First-principles data

Crystal & Space group & Method & Computed band gap [eV] & observed \\
\hline
As1 Sb5 Sc6 & C2/m, monoclinic & HSE & 0.0 & - \\
SrCaTiNbO6 & F-43m & HSE & 0.0 & - \\
Ag2 Cd3 O14 P4 & P-1, triclinic & HSE & 3.7 & - \\
Mn1 N2 Si1 & Pna2_1, orthorhombic & GW (G0W0@r²SCAN) & 3.8 & band gap = 3.5 eV (powder, diffuse reflectance) \\
C12H17BO4S & P-1, triclinic & r²SCAN+rVV10 & 3.6 & - \\
Cu3 Fe1 O6 & Cmmm, orthorhombic & r²SCAN+U & 0.7 & - \\
Ba4 Ce1 O12 Pd3 & C2/m, monoclinic & HSE & 3.4 & - \\
Al2 Fe5 Zn1 & I4/mmm, tetragonal & r²SCAN & 0.0 & - \\